Pt2ScZn3 (P6/mmm), (0001) in-plane biaxial strain of -0.5%
functional: N12
volume: 16 Å^3/atom

SnTe (Pnma), -1% biaxial strain in the (100) plane
functional: rVV10
volume: 34 Å^3/atom
measured: unstrained SnTe (Fm-3m): volume = 31.45 Å³/atom (diffraction)